Benchmark for C16H12O2S9 (P-1)

Volume. Calculations give 12.42 Å³/atom with r²SCAN+rVV10, 13.22 Å³/atom with MACE-MPA-0+D3(BJ) (machine-learned potential) and 12.55 Å³/atom with rVV10. Experiment gives 12.78 Å³/atom (150 K, diffraction).